Calculated properties

* intermetallic BaTl<sub>2</sub> (Imma, no. 74): r2SCAN mass per unit volume 8.80 g/cm3, energy of cohesion 2.57 eV atom⁻¹, total DOS at the Fermi energy 0.26 per eV per atom
* ScIn2Cl4F (P4/mmm): r2SCAN+rVV10 mass per unit volume 3.36 g/cm3, decomposition energy (negative if stable) 8 meV/atom, energy of cohesion 4.01 eV atom⁻¹
* CsZnBO<sub>3</sub> (P2<sub>1</sub>3, no. 198): HSE06 atomic volume 17.2 Å3/atom
* Ti<sub>3</sub>O<sub>5</sub>F<sub>2</sub> (I-4m2, no. 119): vdW-DF3-opt2 ΔE<sub>f</sub> -3.30 eV atom⁻¹
* tetragonal TlInSe<sub>2</sub> (I4/mcm, no. 140): an optimally tuned hybrid (PBE-based) tuned short-range Hartree–Fock exchange fraction 26.3 %, position variance ⟨r²⟩ − ⟨r⟩² of the tuning Wannier function 3.32 Å²
* Zn4Si2O7(OH)2·H2O (Imm2): r2SCAN mass per unit volume 3.48 g/cm3, decomposition energy (negative if stable) 14 meV/atom, energy of cohesion 4.53 eV atom⁻¹ [observed: density = 3.48 g/cm³ (hemimorphite, single crystal, 298 K, X-ray density, single-crystal X-ray diffraction)]
* titanite (CaTiSiO<sub>5</sub>) (C2/c, no. 15): HSE06 calculated minimum vertical gap between the valence and conduction bands 4.80 eV
* ordered K<sub>0.5</sub>Na<sub>0.5</sub>N<sub>3</sub> (I422, no. 97): r2SCAN calculated bandgap 4.39 eV
* Tm3ScNi8Sn4 (P-6m2): r2SCAN, Reuss's bound at 300 K bulk modulus (Reuss bound) at 300 K calculated with r²SCAN 113.7 GPa
* tsumoite (BiTe): PBEsol ΔE<sub>f</sub> -0.19 eV atom⁻¹ [observed: formation enthalpy = -34 kJ/mol (298 K, EMF of concentration cells)]
* Th<sub>2</sub>PoTe (Fm-3m, no. 225): r2SCAN mass per unit volume 11.14 g/cm3, decomposition energy (negative if stable) 8 meV/atom, energy of cohesion 5.15 eV atom⁻¹, total DOS at the Fermi energy 0.42 per eV per atom
* zinc-blende CuI: HSE06 calculated minimum vertical gap between the valence and conduction bands 2.71 eV [observed: band gap = 3.1 eV (zincblende)]